First-principles data

Calculations on Hg1 In1 P1 Se1 (space group No. 160) with DFT-PBEsol yield a formation energy of -0.22 eV per atom. With DFT-HSE06, we obtain for Zr2Pt2GeSn (space group R3m) (on the lattice of Ti2Pt2GeSn) a calculated band gap of 1.55 eV. In the lab, AuO2F6 (P-1) shows a = 4.933, b = 4.973, c = 5.006 Å (diffraction, on the paper's own axes). Calculations on alpha-AuO2F6 (at 2 GPa) with r2SCAN+D3(BJ) yield a lattice constant a of 4.828 Å, a lattice constant b of 4.902 Å, a lattice constant c of 4.940 Å, a density of 5.245 g/cm³, a mean distance to the nearest neighbour of 1.734 Å and a shortest distance from O to its first shell of neighbours of 1.134 Å. Calculations on Cd1 Te2 Zn1 (space group No. 31) with DFT-r2SCAN yield a highest zone-centre vibration of the computed cell of 175.8 cm⁻¹ and an energy of mixing from ZnTe and CdTe in the P42/mnm structure of 13.16 meV/atom. Calculations on N1 O3 Sr2 Ta1 (space group No. 63) (-3.6% biaxial strain in the (010) plane) with DFT-PBEsol (remark: without LO-TO splitting) yield a highest zone-center phonon frequency of 1006 cm⁻¹. Calculations on Ca2Bi2O7 (space group C2/m) with PET-OMat-S (machine-learned potential) yield a lowest optical phonon at the zone centre (negative if imaginary) of -109.6 cm⁻¹. Calculations on Al1 Au4 In1 Sc6 (space group No. 139) with PET-OMat-S (machine-learned potential) yield an elastic constant C44 of 49.96 GPa, a Poisson's ratio (Hill average) of 0.335, a longitudinal speed of sound in a polycrystal of 4.002 km/s, a transverse speed of sound in a polycrystal of 1.994 km/s and an elastic Debye temperature of 244.4 K. With DFT (LDA), we obtain for Pt3Ni2Au (space group P4/mmm) (at 7.5 GPa) a density of states within about 0.2 eV of the Fermi level of 1.503 states/eV per atom, a spin polarisation near the Fermi level of -13.97 % and a largest spin moment on one atom of 0.390 μB. Calculations on I1 K1 O6 Sr2 (space group No. 148) (+0.75% biaxial strain in the (11-20) plane) with DD-RSH-CAM yield a calculated band gap of 7.04 eV. With MS2, we obtain for N2 Si1 Zn1 (space group No. 160) a calculated smallest direct gap of 0.912 eV. Calculations on Ag1 F2 Na1 (space group No. 194) with PET-MAD-S 1.6 (machine-learned potential) (remark: without LO-TO splitting) yield a highest zone-center phonon frequency of 382 cm⁻¹. With DFT-PBEsol, we obtain for Cd1 Cl1 I1 O2 Pb1 Sr1 (space group No. 8) a volume of 23.6 Å³ per atom. With PET-OMat-S (machine-learned potential), we obtain for LaHfRh2 (space group P4/mmm) a bulk modulus of 118 GPa. With MS2, we obtain for Ir1 Ti1 (space group No. 65) (+1.5% biaxial strain in the (001) plane) a density of states within about 0.2 eV of the Fermi level of 0.654 states/eV per atom and a mean Fermi velocity of 3.524 10⁵ m/s. Calculations on Mg2 O4 Ti1 (space group No. 55) with SCAN+rVV10 yield an energy relative to the Fd-3m structure of 57.15 meV/atom. Calculations on WSSe (space group P-3m1) (-0.8% biaxial strain in the (0001) plane) with r2SCAN+D3(BJ) yield a lattice constant a of 3.207 Å, a lattice constant c of 12.78 Å, a density of 8.601 g/cm³, a mean distance to the nearest neighbour of 2.444 Å, a shortest distance from W to its first shell of neighbours of 2.406 Å and a longest distance from W to its first shell of neighbours of 2.520 Å. Calculations on Cd3 Mg1 O4 (space group No. 215) (+0.75% uniaxial strain along [110]) with DFT-r2SCAN yield a volume of 15.1 Å³ per atom. Calculations on In1 O4 P1 (space group No. 141) with DFT-PBEsol yield a hole mass (harmonic mean over directions) of 3.809 m_e, a shear modulus (Hill average) of 62.04 GPa, a Young's modulus (Hill average) of 163.6 GPa, an elastic constant C11 of 237.5 GPa, an elastic constant C12 of 39.74 GPa and an elastic constant C13 of 126.5 GPa. Calculations on Ag1 Pt1 (space group No. 123) (3 + 3 superlattice) with DFT-r2SCAN yield a resistivity at 300 K of 17.1 μΩ cm. Calculations on Cu1 Nb1 Ti2 (space group No. 225) (on the lattice of Ti2NbPd) with HISS+SOC yield a calculated band gap of 0.00 eV. With r2SCAN-L, we obtain for Au1 Cu4 Hf1 (space group No. 216) a volume of 13.9 Å³ per atom. With DFT-r2SCAN, we obtain for Al3 As3 Bi1 In1 (space group No. 6) (remark: without LO-TO splitting) a highest zone-center phonon frequency of 355 cm⁻¹. With DFT-HSE06, we obtain for Al3 Ba1 Si1 (space group No. 107) a bulk modulus of 59 GPa. With HSE06+D3(BJ), we obtain for As4 Cl4 Se1 Te3 (space group No. 1) a formation energy of -0.32 eV per atom.